According to PBEsol, W2CoB2 in Immm has a K$_0$ of 359 GPa.
At the r2SCAN level, Ti$_2$Mn$_3$Ge in P6$_3$/mmc shows a K$_0$ of 95 GPa.
At the r2SCAN level, Hf$_3$CuGa$_3$ in C2/m shows a net spin moment of 0.00 Bohr magnetons per atom.
According to HSE06, OsPS in P21/c has a computed bandgap of 1.68 eV.
At the r2SCAN level, the (131) surface of V3Mo2B6 in Cmmm shows a surface formation energy of 2.79 J/m2.
According to r2SCAN, Pm$_2$RuGa$_3$ in P6$_3$/mmc has a density ρ of 8.53 g cm⁻³, a decomposition energy (negative if stable) of 13 meV atom⁻¹ and a total DOS at the Fermi energy of 0.29 per eV per atom.
According to a learned potential, quasi-harmonic to first order, on a structure that the potential relaxed and DFT didn't, calcite-type AlBO$_3$ has a MLIP-predicted c-axis CTE at 300 K of 8.9 ×10⁻⁶ K⁻¹.
According to r2SCAN, the (112) surface of scheelite-type BaMoO4 in I41/a has a surface formation energy of 0.51 J/m2.
According to HSE06, KInTe$_2$ in I4/mcm has a net spin moment of 0.00 Bohr magnetons per atom.
At the HSE06 level, MgTe in F$\bar{4}$3m shows a computed smallest direct gap of 3.33 eV. Experimentally, it has a band gap of 3.5 eV (quoted in the Experimental column of Table 1).
At the PBEsol+DMFT at 600 K with a fixed double counting level, Co$_3$Ni in Pm$\bar{3}$m (double counting: fixed, bands: pbesol, kelvin: 600) shows a magnetic-ion contribution to the states at the poorer edge of the DMFT gap (0 if there is no gap or a wide band sets it) of 0.00 % and a mean persistent Co moment (DMFT) of 0.88 Bohr magnetons.
According to r2SCAN+U, Ag2Mo2O7 in P-1 has a ΔE$_f$ of -1.48 eV/atom.
At the r2SCAN level, CaLaC in R3m shows a K$_0$ of 30 GPa.
At the r2SCAN level, CaAgBi in P63mc shows a density ρ of 7.43 g cm⁻³, a decomposition energy (negative if stable) of -26 meV atom⁻¹ and an E$_{coh}$ of 3.06 eV/atom.
According to r2SCAN, NbNi in R$\bar{3}$m has an average volume per atom of 14.0 Å^3/atom.
At the r2SCAN level, FeAlSi in I4mm shows a modulus of rigidity of 105 GPa and an elastic modulus of 259 GPa.